| crystal | symmetry | case | measured | theory | remark | result |
|---|---|---|---|---|---|---|
| CoPtNi2 | C2/m | - | - | optB86b-vdW | - | magnetic moment per atom 0.85 μB/atom |
| SnO2 (tin dioxide) | P63/mmc, #194 | - | SnO2 (P42/mnm): volume = 11.91 Å³/atom (diffraction) | DFT-PBEsol | - | average volume per atom 28.8 Å^3/atom |
| CoNiCu | I4mm, #107 | under biaxial strain of -1% in the (100) plane | - | DFT-PBEsol | - | average DOS within approximately ±0.2 eV of the Fermi level 0.883 states/eV per atom; average v_F 3.170 10⁵ m/s; DOS spin polarization near E_F -64.66 %; maximum spin magnetic moment on a single atom 1.611 μB; E(ε) − E(0) 2.797 meV atom⁻¹; average in-plane normal stress (+ tensile, − compressive) -4.093 GPa |
| ordered Al2P0.5Sb0.5Bi | P3m1, #156 | - | - | SevenNet-0 (machine-learned potential) | - | bulk elastic modulus 47 GPa |
| Cs2AuPBr6 | P4/mmm | - | - | DFT-r2SCAN | doubtful: the k-mesh, or the interpolation on it, may be too coarse | average DOS within approximately ±0.2 eV of the Fermi level 0.132 states/eV per atom |
| PtS2 (platinum disulfide) | P-3m1, #164 | +3% uniaxial strain parallel to [1-100] | - | MACE-MPA-0+D3(BJ) (machine-learned potential) | doubtful: it relaxed to a cell whose proportions differ from the given one's by over 8% | E(ε) − E(0) 6.784 meV atom⁻¹; σ (uniaxial, tension positive) 4.137 GPa |
| ordered InP0.5As0.5 | Pm, #6 | - | - | GFN1-xTB (tight binding) | - | G_VRH 18.79 GPa; isotropic Young's modulus in the Voigt–Reuss–Hill (VRH) scheme 51.04 GPa; Poisson's ratio ν_H in the Hill approximation 0.358; Vickers hardness predicted by an empirical model 2.838 GPa; longitudinal wave velocity of the polycrystalline aggregate 4.079 km/s; shear sound speed (polycrystalline) 1.917 km/s |
| CoAg2Cu | P-6m2, #187 | under biaxial strain of +1% in the (0001) plane | - | DFT-r2SCAN | - | magnetic moment per atom 0.50 μB/atom |
| LiPdIn2 | Fm-3m, #225 | - | - | DFT-PBEsol | - | ρ_calc 8.243 g/cm^3; mean nearest-neighbour (NN) spacing 2.821 Å; lattice parameter a 6.514 Å; average nearest-neighbor distance at the 8-coordinate Pd site 2.821 Å |
| cubic HfO2 | Fm-3m | - | volume = 11.15 Å³/atom (diffraction) | DFT-PBEsol | - | average volume per atom 10.5 Å^3/atom |
| Ga3As2N | - | two-dimensional (2D) nanosheet | - | DFT-r2SCAN | - | CBM depth below vacuum 4.27 eV |
| sinoite (disilicon dinitride oxide) | - | ε_biax = +2.4% in the (001) plane, all other strains zero | - | GW (G0W0@PBEsol) | - | calculated E_g (direct) 6.673 eV |
| hcp Ni | P63/mmc | +3% biaxial strain in the (0001) plane, other dimensions held | - | PET-OMat-S (machine-learned potential) | - | lowest ω_opt(Γ) (< 0 if imaginary) 126.2 cm⁻¹ |
| Sb3InSe2Te4 | - | two-dimensional (2D) nanosheet, uniaxial ΔL/L_0 = +0.75% along the in-plane direction orthogonal to a shortest lattice vector | - | PET-OMat-S (machine-learned potential) | - | E(ε) − E(0) 0.310 meV atom⁻¹; uniaxial membrane stress (negative in compression) 0.399 N/m |
| SnSiO4 | P-421m | +1.5% biaxial strain in the (001) plane | - | DFT-PBE | - | average volume per atom 10.4 Å^3/atom |
| BiSbSe3 | - | two-dimensional (2D) nanosheet, +0.75% equibiaxial in-plane strain | - | DFT-PBEsol | - | mean nearest-neighbour (NN) spacing 2.853 Å; out-of-plane distance between the outermost atoms 6.863 Å; shortest Bi–neighbor distance in the first coordination shell 2.842 Å; maximum distance from Bi to its first-shell neighbors 3.054 Å |
| BiSbSTe2 | R3m | -2% biaxial strain in the (0001) plane | - | PBE+D3(BJ) | - | hole effective mass m_h* harmonically averaged over directions 0.201 m₀; E(ε) − E(0) 5.895 meV atom⁻¹; average in-plane normal stress (+ tensile, − compressive) -1.638 GPa |
| NbMo3Se8 | Pmm2, #25 | - | - | r²SCAN+D3(BJ) | - | maximum distance from Nb to its first-shell neighbors 2.578 Å |
| Ga2Al2PAs3 | P-4m2 | - | - | SCAN | - | ΔH_f -0.52 eV/atom |
| Bi2FeAlO6 | R3 | - | - | DFT-PBEsol | not the ground state | lattice parameter a 5.486 Å; cell parameter along the c axis 13.59 Å; ρ_calc 8.393 g/cm^3; mean nearest-neighbour (NN) spacing 2.001 Å; shortest Bi–neighbor distance in the first coordination shell 2.300 Å; maximum distance from Bi to its first-shell neighbors 2.461 Å |
| Sc2MnNiO6 | P21/c, #14 | - | - | DFT-r2SCAN | - | magnetic moment per atom 0.50 μB/atom |
| AgGaO2 (silver gallium oxide) | P3m1, #156 | - | - | DFT-PBE | - | ΔH_f -0.94 eV/atom |
| YLuO3 | P3m1, #156 | under biaxial strain of +2.4% in the (0001) plane | - | DFT-PBE | without LO-TO splitting | top zone-centre optical mode 494 cm⁻¹ |
| delta-molybdenum mononitride | P63mc, #186 | under biaxial strain of +2.4% in the (0001) plane | - | DFT-PBEsol | - | average DOS within approximately ±0.4 eV of the Fermi level 0.398 states/eV per atom |